How well do first-principles methods describe C15 ZrFe2 (Fd-3m)?

Formation energy: calculated: r²SCAN -0.2 eV/atom; vdW-DF-cx -0.311 eV/atom; optB88-vdW -0.305 eV/atom; r²SCANh -0.153 eV/atom; LDA -0.242 eV/atom; RPBE -0.283 eV/atom; revPBE -0.298 eV/atom; GGA-PBE -0.296 eV/atom; GGA-PBEsol -0.313 eV/atom; BLYP -0.285 eV/atom; PBE0 -0.154 eV/atom; HSE -0.147 eV/atom; rev-vdW-DF2 -0.31 eV/atom; PET-OMat-S (machine-learned potential) -0.292 eV/atom | expt.: -75 kJ/mol, or -0.26 eV/atom (formation enthalpy); -75 kJ/mol, or -0.2591 eV/atom (formation enthalpy, 298.15 K, value recommended from a review of earlier thermodynamic measurements); -75 kJ/mol, or -0.259 eV per atom (formation enthalpy, give or take 0.021, at 298 K, from a review of thermodynamic studies)
Poisson's ratio: calculated: EAM (force field) 0.291; revTPSS 0.292; rev-vdW-DF2 0.316; HSE 0.262; HSE06+D3 0.252; r²SCAN 0.238; vdW-DF-cx 0.313; GGA-PBEsol 0.314; GGA-PBE 0.296; SevenNet-0 (machine-learned potential) 0.337; LDA 0.345; vdW-DF2 0.326; revPBE+D3 0.299; BEEF-vdW 0.278 | expt.: 0.26 (polycrystal, derived from the sound-velocity E and G of Okada et al.)
Shear modulus: calculated: HSEsol 77.2 GPa; r²SCAN+D3 87.4 GPa; EAM (force field) 101.8 GPa; GGA-PBE 71.7 GPa; GGA-PBEsol 74 GPa; HSE 69.5 GPa; revPBE 72.3 GPa; HSE06+D3 80.4 GPa; SevenNet-0 (machine-learned potential) 53.84 GPa; rev-vdW-DF2 68.2 GPa; revTPSS 80.6 GPa; r²SCAN 85 GPa; LDA 71.2 GPa; optB88-vdW 61.3 GPa | expt.: 75.6 GPa (C15 Laves, polycrystal, corrected for porosity, ultrasonic pulse-echo); 73.9 GPa (polycrystal, sound velocities)